Computed values

## tetragonal SrGaAlS4 (space group P4/nbm)
HSE06 hybrid DFT results
calculated maximum gap around the Fermi energy: 3.757 eV
calculated HOMO-LUMO gap: 3.757 eV

## tetragonal ordered BeZnS0.5Te1.5 (space group P-4m2)
B1WC results
calculated maximum gap around the Fermi energy: 2.223 eV
calculated HOMO-LUMO gap: 2.223 eV

## ordered In0.5Ga0.5S0.75Se0.25, germanium-for-gallium substitution (next to 1 In and 3 S) in a sheet, 12.5% Ge substitution
DFT (PBEsol) results
calculated maximum gap around the Fermi energy: 1.343 eV
calculated HOMO-LUMO gap: 0.000 eV

## BaRh4O8 (space group R-3m), Se substituting for O (site 1 of 2), 1 in 16
HSE06 hybrid DFT results
calculated maximum gap around the Fermi energy: 1.808 eV
calculated HOMO-LUMO gap: 0.065 eV

## monoclinic RbEuAsS3 (space group P21/c)
HSE06 hybrid DFT results
calculated maximum gap around the Fermi energy: 2.327 eV
calculated HOMO-LUMO gap: 2.327 eV
largest local magnetic moment (spin contribution): 6.941 Bohr magnetons
lab value: band gap = 2.0 eV

## CdZn7Se2Te6 (space group Pmm2)
HSE06 hybrid DFT results
calculated maximum gap around the Fermi energy: 1.888 eV
calculated HOMO-LUMO gap: 1.888 eV

## monoclinic ordered In0.5Ga0.125Al0.375N (space group Cm), neutral gallium-on-aluminum antisite defect (site 1 of 3), periodic cell with 32 atoms
HSE06 hybrid DFT results
calculated maximum gap around the Fermi energy: 1.915 eV
calculated HOMO-LUMO gap: 1.915 eV

## orthorhombic Ba2Nb2O7 (space group Cmc21)
HISS results
calculated maximum gap around the Fermi energy: 5.181 eV
calculated HOMO-LUMO gap: 5.181 eV

## orthorhombic ordered In0.625Al0.375Sb (space group Amm2)
B3PW91 results
calculated maximum gap around the Fermi energy: 1.171 eV
calculated HOMO-LUMO gap: 1.171 eV

## monoclinic Al7P4As3 (space group Cm)
OFR2 results
calculated maximum gap around the Fermi energy: 1.557 eV
calculated HOMO-LUMO gap: 1.557 eV

## orthorhombic In5AlP4Sb2 (space group Pmm2)
HSE06 hybrid DFT results
calculated maximum gap around the Fermi energy: 0.743 eV
calculated HOMO-LUMO gap: 0.743 eV

## wolframite-type scandium orthotantalate, gold-for-scandium substitution, 1 of 4 replaced
HSE06 hybrid DFT results
calculated maximum gap around the Fermi energy: 1.962 eV
calculated HOMO-LUMO gap: 1.679 eV
total spin moment per cell: 2 Bohr magnetons
largest local magnetic moment (spin contribution): 1.001 Bohr magnetons

## rhombohedral NaScIn2Cl6 (space group R3)
HSE06 hybrid DFT results
calculated maximum gap around the Fermi energy: 4.182 eV
calculated HOMO-LUMO gap: 4.182 eV

## chalcopyrite copper gallium ditelluride, antimony-for-gallium substitution, 1 of 10 replaced
GW (G0W0@PBE) results
remark: doubtful: the step to a band edge, which was taken from another method's bands, may not hold here
calculated maximum gap around the Fermi energy: 0.845 eV
calculated HOMO-LUMO gap: 0.845 eV
lab value: undoped CuGaTe2 (chalcopyrite, I-42d): band gap = 1.23 eV

## rhombohedral Ca4IrO6 (space group R-3c), rhodium-for-iridium substitution, 1 of 4 replaced
vdW-DF-C09 results
calculated maximum gap around the Fermi energy: 2.014 eV
calculated HOMO-LUMO gap: 0.000 eV

## monoclinic In4Ga3As7 (space group Cm)
r2SCANh results
calculated maximum gap around the Fermi energy: 0.749 eV
calculated HOMO-LUMO gap: 0.749 eV

## rhombohedral Rb4CaBr6 (space group R-3c)
r2SCAN meta-GGA results
calculated maximum gap around the Fermi energy: 4.945 eV
calculated HOMO-LUMO gap: 4.945 eV

## HgZn5Se3Te3 (space group P3m1), neutral Se vacancy (site 3 of 3), 36-atom cell
M08-SO results
calculated maximum gap around the Fermi energy: 2.895 eV
calculated HOMO-LUMO gap: 2.895 eV

## orthorhombic ordered In0.25Ga0.25Al0.5P (space group P2221), zinc-for-gallium substitution, 1 of 4 replaced
DFT (PBEsol) results
calculated maximum gap around the Fermi energy: 1.316 eV
calculated HOMO-LUMO gap: 0.000 eV

## scheelite-type yttrium vanadate, neutral yttrium-on-vanadium antisite defect, periodic cell with 24 atoms
r2SCAN meta-GGA results
calculated maximum gap around the Fermi energy: 1.736 eV
calculated HOMO-LUMO gap: 0.586 eV
lab value: undoped YVO4 (I41/amd): optical gap = 4.0 eV (absorption edge, approximate)

## orthorhombic Sn2CN2O (space group Pccn), phosphorus-for-nitrogen substitution, 1 of 16 replaced
DD-RSH-CAM results
calculated maximum gap around the Fermi energy: 2.165 eV
calculated HOMO-LUMO gap: 2.165 eV

## Hf2SnGeO8 (space group Pmmm), N substituting for O (next to 1 Hf and 2 Sn), 1 in 24
HSE06 hybrid DFT results
calculated maximum gap around the Fermi energy: 2.851 eV
calculated HOMO-LUMO gap: 2.851 eV
total spin moment per cell: 1 Bohr magnetons
largest local magnetic moment (spin contribution): 0.754 Bohr magnetons

## orthorhombic ordered In0.25Al0.75As0.25Sb0.75 (space group Amm2), neutral aluminum-on-indium antisite defect, periodic cell with 32 atoms
rMS-RPBEl results
calculated maximum gap around the Fermi energy: 0.620 eV
calculated HOMO-LUMO gap: 0.620 eV

## orthorhombic RbHg2F5 (space group Immm), gallium-for-mercury substitution, 1 of 10 replaced
r2SCAN meta-GGA results
calculated maximum gap around the Fermi energy: 2.005 eV
calculated HOMO-LUMO gap: 0.000 eV

## SnPt2O6, neutral vacant oxygen site (next to 3 Pt) in a sheet, periodic cell with 27 atoms
sX-LDA results
remark: doubtful: the run may have ended in a false, metastable or unconverged electronic or spin state
calculated maximum gap around the Fermi energy: 1.810 eV
calculated HOMO-LUMO gap: 1.810 eV

## monoclinic Sr2Sb2O2S3 (space group C2/m), chlorine-for-sulfur substitution (10-fold site), 1 of 9 replaced
r2SCAN meta-GGA results
calculated maximum gap around the Fermi energy: 0.876 eV
calculated HOMO-LUMO gap: 0.000 eV
lab value: undoped Sr2Sb2O2S3 (P21/c): band gap = 2.44 eV (powder, diffuse reflectance)

## triclinic PbSn2S3 (space group P-1), neutral tin-on-lead antisite defect, periodic cell with 36 atoms
DD-r2SCANH results
calculated maximum gap around the Fermi energy: 1.634 eV
calculated HOMO-LUMO gap: 1.634 eV

## ZnAl4GeN6 (space group Cm), neutral Al vacancy (site 1 of 2), 36-atom cell
HSE06 hybrid DFT results
calculated maximum gap around the Fermi energy: 1.959 eV
calculated HOMO-LUMO gap: 0.332 eV
total spin moment per cell: 3 Bohr magnetons
largest local magnetic moment (spin contribution): 0.626 Bohr magnetons

## monoclinic ordered Mg0.375Zn0.625Se0.5Te0.5 (space group Pm), neutral vacant tellurium site (site 2 of 4), periodic cell with 32 atoms
DD-RSH-CAM results
calculated maximum gap around the Fermi energy: 2.321 eV
calculated HOMO-LUMO gap: 2.321 eV

## α-niobium(IV) oxide (space group I41/a), neutral vacant oxygen site (site 3 of 4), periodic cell with 48 atoms
HSE06 hybrid DFT results
calculated maximum gap around the Fermi energy: 1.188 eV
calculated HOMO-LUMO gap: 1.188 eV
lab value: undoped NbO2 (I41/a): band gap = 0.88 eV

## ReI3 (space group P21/m), Mn substituting for Re (7-fold site), 1 in 6
HSE06 hybrid DFT results
remark: doubtful: the step to a band edge, which was taken from another method's bands, may not hold here
calculated maximum gap around the Fermi energy: 0.390 eV
calculated HOMO-LUMO gap: 0.390 eV

## monoclinic ordered In2S1.5Se1.5 (space group C2)
r2SCAN meta-GGA results
calculated maximum gap around the Fermi energy: 0.305 eV
calculated HOMO-LUMO gap: 0.305 eV